Calculated properties

formula & symmetry & case & functional & remark & V/N [A^3/atom] & measured \\
\hline
Ba₂AgCuTe₂F₂ & P4̄m2, No. 115 & at a pressure of 4 GPa & LDA & - & 20.9 & - \\
PbHg3ZnS5 & R3m & - & r²SCAN+rVV10 & - & 25.7 & - \\
Ta₂NbPt & Fm3̄m, No. 225 & - & TPSS & - & 17.1 & - \\
Sr2CdO3 & I4/mmm & at 16 GPa & r2SCAN & - & 14.0 & - \\
Li₂AcAlSe₃S & Cm, No. 8 & - & r²SCAN+D3(BJ)-ATM+SOC & - & 22.9 & - \\
Hf₂ZnGa₅ & Cmmm, No. 65 & - & MS1 & - & 16.6 & - \\
Fr2GeCl4 & I4/mmm & - & HISS & - & 35.2 & - \\
La6InSn3 & Pmm2 & - & r2SCAN & doubtful: it relaxed to a cell whose proportions differ from the given one's by over 8% & 33.4 & - \\
LiCdPTe₄ & I4̄, No. 82 & uniaxial [110] strain of -2.4% & HSE06 & - & 34.1 & - \\
zinc-blende cadmium(II) oxide & - & - & PBEsol & - & 16.3 & CdO (Fm-3m): volume 12.95 Å³/atom (diffraction) \\
Fr₂AgGaF₆ & Fm3̄m, No. 225 & ε_biax = -1.5% in the (111) plane & HSE06 & - & 17.9 & - \\
elemental gallium (Ga) & Cmcm, No. 63 & at a pressure of 3 GPa & HSE06 & doubtful: it relaxed to a cell whose proportions differ from the given one's by over 8% & 17.7 & Ga (Cmcm) at ambient pressure: volume 18.68 Å³/atom (257 K, diffraction) \\
BaO2 & Immm & - & HISS & - & 18.1 & BaO2 (I4/mmm): volume 16.52 Å³/atom (diffraction) \\
Ge₃Si₂C & I4̄m2, No. 119 & at a pressure of 5 GPa & PET-OMAD-S (machine-learned potential) & - & 17.1 & - \\
Ca₄NSbTe & Cmcm, No. 63 & - & r2SCAN & - & 26.1 & - \\
TiSiC₂ & P6₃mc, No. 186 & - & r2SCAN & - & 11.7 & - \\
antiperovskite Mn₃PtN & Pm3̄m, No. 221 & - & SevenNet-0 (machine-learned potential) & not the ground state & 12.3 & volume 12.53 Å³/atom (diffraction) \\
MgZnSe2 & I-42d & - & SCAN+rVV10 & - & 24.1 & - \\
LiCuSc₂Se₄ & I4̄2m, No. 121 & - & optB88-vdW & - & 25.5 & - \\
ordered SrS₀.₅Te₀.₅ & R3m, No. 160 & - & LDA & - & 30.2 & - \\
ordered Cd₀.₅Mg₀.₅S & Pmn2₁, No. 31 & uniaxial [001] strain of +1.2% & optB88-vdW & - & 24.3 & - \\
AuGeAs & P3m1, No. 156 & - & PET-OMAD-S (machine-learned potential) & - & 18.8 & - \\
Mo₂SnC & P6̄m2, No. 187 & - & PBEsol & - & 14.2 & - \\
ZrTiZn & I4mm, No. 107 & - & PBEsol & - & 17.7 & - \\
Sr₂ScNbO₆ & Fm3̄m, No. 225 & - & PBEsol & - & 13.1 & - \\
Pb₃SnO & Pm3̄m, No. 221 & - & PBEsol & - & 24.9 & - \\
InSnSb & P3m1, No. 156 & uniaxial [0001] strain of -0.75% & PBEsol & - & 28.4 & - \\
MgYAu4 & F-43m & - & rVV10 & - & 21.0 & - \\
SrCu₂Al₃ & P6/mmm, No. 191 & - & SevenNet-l3i5 (machine-learned potential) & - & 18.4 & - \\
ordered BaS₀.₅Te₀.₅ & P4/mmm, No. 123 & - & MS0 & - & 39.0 & - \\
AgIn₂Sn & Cm, No. 8 & - & PET-OMAD-S (machine-learned potential) & - & 23.2 & - \\
ordered Si₀.₅Ge₀.₅ & P2₁, No. 4 & - & PET-OMat-S (machine-learned potential) & - & 19.8 & - \\